First-principles data

trigonal LaTiBiO6 in P312, No. 149 by r²SCAN → electron effective mass 0.64 m_e
MoP in P-6m2, +1% biaxial strain in the (11-20) plane by r²SCAN → lattice constant a 3.255 Å, lattice constant c 3.211 Å, density 7.218 g/cm³, mean distance to the nearest neighbour 2.462 Å, shortest distance from P to its first shell of neighbours 2.462 Å, longest distance from P to its first shell of neighbours 2.471 Å [measured: unstrained MoP (P-6m2): density = 7.34 g/cm³; unstrained MoP (hP2, P-6m2): a = 3.23 Å]
beta-HgS, under uniaxial strain of +1% in the [001] direction by BLYP → volume 29.1 Å³/atom [measured: unstrained HgS (F-43m): volume = 25.05 Å³/atom (diffraction)]
Ti4Zn3Hg in I4/mmm by r²SCAN → density 7.528 g/cm³, mean distance to the nearest neighbour 2.837 Å, lattice constant a 5.700 Å, lattice constant c 7.988 Å, mean distance from the Zn site to its 12 nearest neighbours 2.841 Å
rhombohedral Sn9Si in R3m, No. 160 by r2SCAN+SOC → density of states within about 0.2 eV of the Fermi level 0.033 states/eV per atom
orthorhombic Ir2PdCd3 in Cmmm, No. 65 by r²SCAN → density of states within about 0.2 eV of the Fermi level 0.470 states/eV per atom
triclinic Rb3GaF6 in P-1, No. 2 by PBEsol → formation energy -2.80 eV/atom
rhombohedral Ga5P4Sb in R3m, No. 160, at 6 GPa by PET-MAD-S 1.6 (machine-learned potential) → lowest optical phonon at the zone centre (negative if imaginary) 40.26 cm⁻¹
monoclinic CsRbGaInO4 in P2/m, No. 10 by r²SCAN → formation energy -1.65 eV/atom
Ba4BiTaO8 in Cmmm by BEEF-vdW (remark: doubtful) → hole mass (harmonic mean over directions) 0.754 m_e
triclinic Sc2TaNbO8 in P-1, No. 2 by WC (remark: doubtful: it includes the strain energy of another functional's geometry) → energy of mixing from ScTaO4 and ScNbO4 in the P21/c structure 0.128 meV/atom
trigonal Y3SeS2 in P-3m1, No. 164 by PET-OMAD-S (machine-learned potential) → volume 21.2 Å³/atom
rhombohedral Cs2ScInBr6 in R-3, No. 148 by PBEsol (remark: doubtful) → electron effective mass 1.00 m_e
monoclinic K2CuF2Br2 in C2/m, No. 12 by r²SCAN (remark: without LO-TO splitting) → highest zone-center phonon 533 cm-1
rhombohedral CoCuAl4 in R-3m, No. 166 by EAM (force field) → lowest optical phonon at the zone centre (negative if imaginary) 51.41 cm⁻¹
cubic CaIn3 in Pm-3m, No. 221 by MACE-MPA-0 (machine-learned potential) → bulk modulus 30 GPa